With AM05, we obtain for orthorhombic ScInAlN₃ [Imm2] (remark: doubtful: it includes the strain energy of another functional's geometry) a formation energy from the elements of -1.0 eV atom⁻¹.

Calculations on orthorhombic Hg₂Cd₂SeSTe₂ [Pmm2] (-1% biaxial strain in the (001) plane) with Stillinger-Weber (force field) yield a cell volume per atom of 30 Å³/atom.

With PBE, we obtain for orthorhombic In₂Ga₂AlSb₅ [Imm2] (-3% biaxial strain in the (001) plane) a longest center-to-vertex distance in the Al coordination polyhedron of 2.679 Å and a perpendicular strain ε_⊥ along the (001) normal of 2.793 %.

With revPBE, we obtain for δ-NbN a C44 of 72.70 GPa, a polycrystalline Poisson's ratio ν (Hill average) of 0.322, a longitudinal acoustic velocity (polycrystalline average) of 7.511 km s⁻¹, a polycrystalline shear wave velocity of 3.846 km s⁻¹ and a Debye characteristic temperature from elastic data of 578.4 K. In experiments on it, the C44 is 117 GPa (295 K, neutron scattering), the Poisson's ratio is 0.26 (sound velocity) and the Debye temperature is 363 K (calorimetric, heat capacity). In experiments on NbN (hexagonal epsilon-NbN, P63/mmc), the longitudinal speed of sound is 8.77 km/s (ceramic, 300 K, ultrasonic interferometry) and the transverse speed of sound is 4.91 km/s (ceramic, 300 K, ultrasonic interferometry).